Calculated properties

- C₆Ta₃Ti₂W (space group P3̄m1), +1% strain applied along the [112̄0] axis: vdW-DF3-opt1 average volume per atom 11 Å³ per atom
- BGa₂NP₂ (space group Cm): SevenNet-l3i5 (machine-learned potential) average volume per atom 14 Å³ per atom
- Bi₄In₅P (space group I4̄), at 3 GPa: BEEF-vdW average volume per atom 35 Å³ per atom
- Ta3Ru4Zn (space group R-3m): r2SCAN meta-GGA average volume per atom 15 Å³ per atom
- Cu₄Hg₅Mn (space group P4/mmm), biaxial ε∥ = +2.4%, (001) plane: MACE-MPA-0 (machine-learned potential) average volume per atom 17 Å³ per atom
- B19 TiAu (space group Pmma), +1.5% uniaxial strain along [010]: PET-OMat-S (machine-learned potential) average volume per atom 17 Å³ per atom [observed: unstrained TiAu (Pm-3m): volume 17.23 Å³/atom (diffraction)]
- Al₂As₂InN (space group P3m1): GGA-PBEsol average volume per atom 20 Å³ per atom
- AgAu₆Ta (space group C2/m): GGA-PBEsol average volume per atom 17 Å³ per atom
- HfWSeTe3 (space group Pm): rVV10 average volume per atom 27 Å³ per atom
- CGe₃Si₂Sn₂ (space group Cmm2): r2SCAN meta-GGA average volume per atom 21 Å³ per atom
- scheelite-type O₄PbW (space group I4₁/a), -0.5% strain applied along the [001] axis: SevenNet-l3i5 (machine-learned potential) average volume per atom 16 Å³ per atom [observed: unstrained O4PbW (I41/a): volume 14.91 Å³/atom (1 K, diffraction)]
- Cu₂GeO₄Sr (space group I4̄2m): GGA-PBEsol average volume per atom 12 Å³ per atom
- AlCu₅Ni₂ (space group C2/m): EAM (force field) average volume per atom 12 Å³ per atom
- CoO₄Pt (space group I4₁md), magnetic ordering: ferromagnetic: r2SCAN meta-GGA average volume per atom 10 Å³ per atom
- C₂₆H₂₆S₂ (space group P1̄): r2SCAN+D3(BJ) average volume per atom 9 Å³ per atom [observed: volume 9.44 Å³/atom (120 K, diffraction)]
- AlNO₈Sc₄Si (space group P2₁/c): r2SCAN meta-GGA average volume per atom 11 Å³ per atom
- F₂Hf₂NbO₈V (space group Cm): HSE06 hybrid DFT average volume per atom 17 Å³ per atom
- Au6Sn2Bi3Sb (space group Amm2), -1.6% uniaxial strain along [001]: r2SCAN meta-GGA average volume per atom 24 Å³ per atom
- C₂CsPtRb (space group P3m1): GGA-PBEsol average volume per atom 27 Å³ per atom
- BiU (space group Pm3̄m): GGA-PBEsol average volume per atom 27 Å³ per atom [observed: BiU (Fm-3m): volume 32.22 Å³/atom (diffraction)]
- Cu₂O₄PdPt (space group P2/m), -3% strain applied along the [001] axis: BEEF-vdW average volume per atom 12 Å³ per atom
- AgCrF₂Te (space group P4/mmm), ferromagnetic alignment: SCAN+rVV10 average volume per atom 18 Å³ per atom
- ordered HfRhSb₀.₇₅As₀.₂₅ (space group P4̄3m): GGA-PBEsol average volume per atom 20 Å³ per atom
- alpha-PbO2-type O₂Sn (space group Pbcn), biaxial ε∥ = -4.5%, (100) plane: r2SCAN meta-GGA average volume per atom 11 Å³ per atom [observed: unstrained O2Sn (P42/mnm): volume 11.91 Å³/atom (diffraction)]
- BaRuN3 (space group Pmc21): PET-OMAD-S (machine-learned potential) average volume per atom 19 Å³ per atom
- ordered PtSi₀.₂₅Ge₀.₇₅ (space group Pm), biaxial ε∥ = -2%, (100) plane: GGA-PBEsol average volume per atom 16 Å³ per atom
- Au (space group Cmcm): GGA-PBEsol average volume per atom 17 Å³ per atom [observed: Au (Fm-3m): volume 16.96 Å³/atom (diffraction)]
- Ti3V3Ir2 (space group R32): r2SCAN+rVV10 average volume per atom 14 Å³ per atom
- ordered Sn₀.₁Ge₀.₃Si₀.₆ (space group I4̄m2): PET-OMAD-S (machine-learned potential) average volume per atom 22 Å³ per atom
- ordered In₀.₇₅Ga₀.₂₅Lu (space group P4/mmm): OFR2 average volume per atom 23 Å³ per atom
- BaO₃Sn (space group R3̄), at 20 GPa: mBEEF average volume per atom 14 Å³ per atom [observed: BaO3Sn (Pm-3m) at ambient pressure: volume 13.87 Å³/atom (diffraction)]
- Cs2MnCl4 (space group I4/mmm): r2SCAN+rVV10 (remark: not the ground state) average volume per atom 31 Å³ per atom